Simulation summary

## CsZnPO$_{4}$ (caesium zinc phosphate) [Pna2$_{1}$]
HSE results
static k value: 7.7

## TlPt3O4 [Fm-3m]
r²SCAN results
static k value: 21.1

## Na$_{2}$O$_{3}$Ti [C2/m]
r²SCAN results
static k value: 37.9

## elpasolite F$_{6}$K$_{2}$LiSc
r²SCAN results
static k value: 8.6

## LuAgSe2 [P-3m1]
r²SCAN+rVV10 results
static k value: 19.9

## dolomite-type B$_{2}$BaO$_{6}$Sn
r²SCAN results
static k value: 10.1
lab value: static permittivity 8.5 (ceramic, commercial LTCC product)

## BiCl2F [Pnma]
r²SCAN+rVV10 results
static k value: 68.3

## Li3VO4 [Pmn21]
r²SCAN results
static k value: 6.5
lab value: static permittivity 6.65 (powder, microwave dielectric measurement)

## Cs3LaF6 [R-3]
r²SCAN results
static k value: 9.9

## BO$_{3}$Sb [P2$_{1}$/c]
r²SCAN results
static k value: 41.7

## InBr (indium(I) bromide) [Cmcm]
r²SCAN+rVV10 results
static k value: 46.3
lab value: static permittivity 34.7

## BiSeI (bismuth selenoiodide) [Pnma]
r²SCAN+rVV10 results
static k value: 35.0